Computed values

According to r²SCAN, In substituting for Sb in Ca2Pd6Sb3 [P31m] (1 in 9) has a N(E) within ~0.4 eV of EF of 0.391 states/eV per atom.
According to HSE, the (001) surface of ScAsSe [Pnma] (18.1 Å film) has an ionization energy of 5.03 eV.
At the vdW-DF3-opt1 level, a neutral Bi vacancy defect (Vac_{Bi}) in InBiTe₃ [P1̄, triclinic] (30-atom cell, from the pure elements) (remark: doubtful: it includes the strain energy of another functional's geometry) shows an energy of formation of 1.13 eV.
According to HSE, the (100) facet of Ta₂ZrHfSi₂ [I4mm, tetragonal] (5.7 Å film) (remark: doubtful: it includes the strain energy of another functional's geometry) has a specific surface energy of 2.66 J/m².
At the HSE level, stannite copper zinc tin sulphide shows a mean atomic volume of 20.2 Å³/atom. Experimentally, Cu2ZnSnS4 (I-4) has a volume of 20.02 Å³/atom (293 K, diffraction).
At the GGA-PBEsol level, RhFeMnSi [F4̄3m, cubic] shows a net magnetic moment μ of 1.00 Bohr magnetons per atom.
According to r²SCAN, a (10-11) film of Zn4Al (about 10 Å thick ({733} on the underlying cubic axes), with Ag for the outermost Zn) (remark: doubtful) has a N(E) within ~0.2 eV of EF of 0.331 states/eV per atom.
At the SOGGA level, Al substituting for Sn in Hf2SnSSe5 [P3m1] (1 in 4) (remark: doubtful: the moment doesn't fit the electron count, so bands are partly filled on this k-mesh) shows a net spin magnetic moment per cell of 0.735 Bohr magnetons and a largest atomic spin magnetic moment of 0.065 Bohr magnetons.